1. ordered Cd0.5Zn0.5O [P4/mmm]: PBEsol+SOC electronic density of states near the Fermi level (within about 0.4 eV) 0.042 states/eV per atom
2. TiVSi4 [F222], (1 1 0) slab, 4.1 Å thick film: DFT-PBE mean nearest-neighbour (NN) spacing 2.429 Å, z_max − z_min of the slab's atomic positions 3.137 Å, min. internuclear distance 2.392 Å
3. TaSiC2 [P6_3mc], (11-20) slab, 6.4 Å thick film: DFT-PBE γ_surf 1.78 J m⁻²
4. AlAg [P4/mmm]: DFT-PBE volume per atom 17.0 Å3/atom; vs measured: AlAg (R-3m): volume = 17.18 Å³/atom (diffraction)
5. Y2InN3 [I4/mmm], neutral Y-on-In antisite defect (Y_{In}), 30 atoms per supercell: DFT-PBEsol average outward displacement of the defect's nearest neighbors -0.005 Å, maximum host-atom displacement Δr_max 0.037 Å
6. Al2Si2O7 [C2/c], (001) surface, 8.8 Å film: DFT-PBE E_vac − E_CBM 1.93 eV
7. AlGaAs2 [Cm], (010) surface, 6.0 Å film: DFT (LDA) mean nearest-neighbour (NN) spacing 2.420 Å, z_max − z_min of the slab's atomic positions 4.403 Å, min. internuclear distance 2.395 Å
8. VS2O8 [R3]: r2SCAN+D3(BJ) maximum site-projected spin moment 1.144 μ_B
9. Hf2Ta3NbC6 [P2/m]: DFT (LDA) electronic density of states near the Fermi level (within about 0.4 eV) 0.298 states/eV per atom
10. Sc5InO9 [Cm]: DFT-PBEsol directional harmonic mean hole mass ⟨1/mh*⟩⁻¹ 1.190 m₀, ΔH_mix relative to In2O3 (C2/m) and Sc2O3 (C2/m) 18.06 meV atom⁻¹
11. ZrTaC2 [P4/mmm], Mo-for-Ta substitution (Mo_{Ta}), (001)-oriented, in-plane biaxial strain of -1.6%, 1 of 8 sites doped: PET-OMAD-S (machine-learned potential) energy of substitution 1.69 eV
12. Pb2SnCd2S5 [R3m]: HSE03 theoretical lowest direct bandgap 0.974 eV
13. NaReO4 [I41/a], N substituting for O, 12.5% N: HSE06@PBE theoretical widest gap in the density of states around EF 2.227 eV, theoretical HOMO-LUMO energy gap ΔEHL 1.519 eV, net magnetic moment of the simulation cell (spin only) 1 μ_B, maximum site-projected spin moment 0.248 μ_B
14. TaNb2WO8 [Cmm2], (0 1 0) slab, 3.5 Å thick film: SevenNet-0 (machine-learned potential) γ_surf 1.18 J m⁻²
15. TiNbRu2 [P4/mmm], (1 1 0) slab, 6.5 Å thick film: DFT-PBE WF 4.64 eV
16. Fe [Fm-3m], (1 1 0) slab, 8.4 Å thick film: revPBE (remark: doubtful) electronic density of states near the Fermi level (within about 0.2 eV) 1.953 states/eV per atom